Computed values

SevenNet-l3i5+D3(BJ) (machine-learned potential) run on monoclinic SbSeS (space group C2/m, no. 12) finished: volume = 24.2 Å³/atom
DFT (PBEsol) run on cubic tricadmium diphosphide (space group Pn-3m, no. 224) finished: volume = 23.6 Å³/atom; vs measured: volume 22.25 Å³/atom (diffraction)
PET-OMat-S (machine-learned potential) run on SnSiGe2 (space group P3m1), +1.5% biaxial strain in the (0001) plane finished: volume = 26.4 Å³/atom
rev-vdW-DF2 run on trigonal carborundum (space group P3m1, no. 156) finished: volume = 11.1 Å³/atom; vs measured: SiC (24-layer polytype, R3m): volume 10.37 Å³/atom (diffraction)
r2SCAN meta-GGA run on Sn2TiTaO6 (space group Pmm2) finished: volume = 13.1 Å³/atom
PET-OMat-S (machine-learned potential) run on monoclinic IrPdNi2Si4 (space group Pm, no. 6) finished: volume = 13.6 Å³/atom
rev-vdW-DF2 run on monoclinic SnGeSeTe (space group Pm, no. 6), at a pressure of 1.5 GPa finished: volume = 26.6 Å³/atom
PET-MAD-S 1.6 (machine-learned potential) run on trigonal GaScBN3 (space group P3m1, no. 156) finished: volume = 10.6 Å³/atom
DFT (PBEsol) run on trigonal InGa2As3 (space group P3m1, no. 156), (10-10) plane strained biaxially by +0.8% finished: volume = 24.8 Å³/atom
DFT (PBE) run on tetragonal Ni3Fe (space group I4/mmm, no. 139) finished: volume = 11.1 Å³/atom; vs measured: Ni3Fe (Pm-3m): volume 11.14 Å³/atom (diffraction)
r2SCAN meta-GGA run on Ti5Al2C3 MAX phase finished: volume = 13.2 Å³/atom
PET-MAD-S 1.6 (machine-learned potential) run on hexagonal ZrTaNb2N4 (space group P-6m2, no. 187), under uniaxial strain of +3% in the [0001] direction finished: volume = 11.2 Å³/atom
SevenNet-0 (machine-learned potential) run on cubic praseodymium(III) nitride (space group Fm-3m, no. 225), (001) plane strained biaxially by +1% finished: volume = 18.0 Å³/atom; vs measured: unstrained PrN (Fm-3m): volume 16.73 Å³/atom (diffraction)
MACE-MPA-0 (machine-learned potential) run on MgZnO2 (space group R-3m) finished: volume = 9.9 Å³/atom
DFT (PBE) run on orthorhombic VPtNi (space group Imm2, no. 44), (010) plane strained biaxially by -2.4% finished: volume = 12.9 Å³/atom
DFT (PBEsol) run on Co2ZnC (space group Fm-3m) finished: volume = 9.4 Å³/atom
PBE+D3 run on tetragonal In2GaAs3 (space group I-4m2, no. 119) finished: volume = 27.4 Å³/atom
GFN1-xTB (tight binding) run on trigonal Ga2PAs (space group P3m1, no. 156), (0001) plane strained biaxially by +4.5% finished: volume = 24.8 Å³/atom
DFT (PBE) run on In2AsSb (space group Pmc21) finished: volume = 33.0 Å³/atom
SevenNet-l3i5 (machine-learned potential) run on monoclinic ScAl3O6 (space group Cm, no. 8) finished: volume = 10.6 Å³/atom
PET-OMat-S (machine-learned potential) run on rhombohedral MgCd2Zn2S5 (space group R3m, no. 160), at a pressure of 6 GPa finished: volume = 21.2 Å³/atom
PET-MAD-S 1.6+D3(BJ) (machine-learned potential) run on β-indium(II) selenide (space group P63/mmc, no. 194) finished: volume = 29.4 Å³/atom
DFT (PBEsol) run on rhombohedral Ge2SSe (space group R-3m, no. 166) finished: volume = 20.2 Å³/atom
SevenNet-0 (machine-learned potential) run on cubic PbSrTi2O6 (space group Fm-3m, no. 225) finished: volume = 12.4 Å³/atom
r2SCAN meta-GGA run on Mg10Al3Tl (space group Cm) finished: volume = 21.5 Å³/atom
DFT (PBEsol) run on monoclinic silicon(IV) oxide (space group C2, no. 5), under uniaxial strain of -3% in the [010] direction finished: volume = 17.0 Å³/atom; vs measured: unstrained SiO2 (P3221): volume 12.55 Å³/atom (diffraction)
SevenNet-l3i5 (machine-learned potential) run on perovskite cadmium metastannate finished: volume = 12.7 Å³/atom
DFT (PBE) run on trigonal HfTiSbP (space group P3m1, no. 156), P3m1-ordered, unlike-pair fraction 25% finished: volume = 19.4 Å³/atom
PET-OMAD-S (machine-learned potential) run on orthorhombic K2TaNbO6 (space group Pmm2, no. 25) finished: volume = 12.7 Å³/atom
PET-OMat-S (machine-learned potential) run on tetragonal PbZnTe2 (space group P-4m2, no. 115) finished: volume = 38.2 Å³/atom
r2SCAN meta-GGA run on rhombohedral AgCuPdSn (space group R3m, no. 160), at a pressure of 12 GPa finished: volume = 15.1 Å³/atom
DFT (PBE) run on tetragonal niobium(IV) oxide (space group I41/amd, no. 141) finished: volume = 12.0 Å³/atom; vs measured: NbO2 (I41/a): volume 11.72 Å³/atom (diffraction)